{"compound": "LiCaP", "space_group": "P63/mmc", "method": "PBEsol+D3", "Debye temperature from elastic wave velocities [K]": 557.0}
{"compound": "AuNiS2", "space_group": "R-3m", "method": "r²SCAN", "Debye temperature from elastic wave velocities [K]": 263.3}
{"compound": "monoclinic HfO2", "space_group": "P21/c", "method": "PBEsol", "Debye temperature from elastic wave velocities [K]": 471.1, "lab value": "Debye temperature = 484 K (polycrystal, from elastic constants, from sonic-resonance elastic moduli)"}
{"compound": "MgRuGa", "space_group": "Cmcm", "method": "HSE06", "Debye temperature from elastic wave velocities [K]": 387.6}
{"compound": "Cd2SnGeN4", "space_group": "I-4", "method": "HSE06", "Debye temperature from elastic wave velocities [K]": 422.3}
{"compound": "TiTaWAl", "space_group": "P4mm", "method": "PBEsol", "Debye temperature from elastic wave velocities [K]": 351.0}
{"compound": "Mg4N2ClI", "space_group": "R-3m", "method": "PBEsol", "Debye temperature from elastic wave velocities [K]": 473.1}
{"compound": "Cs2CoS2F", "space_group": "P-3m1", "method": "SOGGA11", "Debye temperature from elastic wave velocities [K]": 215.6}